Calculated properties

ordered SnSe0.5S1.5 (C2) by PBEsol -> E_form -0.31 eV/atom
Ir3Rh (Pm-3m) by PBEsol -> DOS within ~0.2 eV of EF 0.997 states/eV per atom, mean Fermi velocity ⟨vF⟩ 6.232 10⁵ m/s
AlRu2B2 (P4/mbm) by HSE06 -> cell volume per atom 10.1 Å^3/atom
ordered K0.5Na0.5TlSi (P4mm) by PET-OMat-S (machine-learned potential) -> Voigt–Reuss–Hill shear modulus 7.65 GPa, E_VRH 20.70 GPa, elastic stiffness coefficient c11 37.15 GPa, elastic stiffness coefficient c12 25.73 GPa, elastic stiffness coefficient c13 15.38 GPa, elastic stiffness coefficient c33 28.97 GPa
Y3Au2Ga (P4/mmm), +0.75% [100] uniaxial strain by HSE06 -> theoretical band-gap energy 0.00 eV
Cd3Zn2Se2Te3 (Imm2), +2% biaxial strain in the (010) plane by r2SCAN+D3(BJ)-ATM+SOC -> theoretical minimum vertical band gap 0.738 eV
perovskite KTaO3, biaxially strained by -0.75% in the (110) plane by rVV10 -> cell volume per atom 12.9 Å^3/atom; vs expt.: unstrained KTaO3 (Pm-3m): volume = 12.69 Å³/atom (298 K, diffraction)
Cd2Zn5Se7 (R3m), in the unit cell of Cd2Zn5S7 by r2SCAN+D3(BJ)-ATM -> theoretical band-gap energy 1.70 eV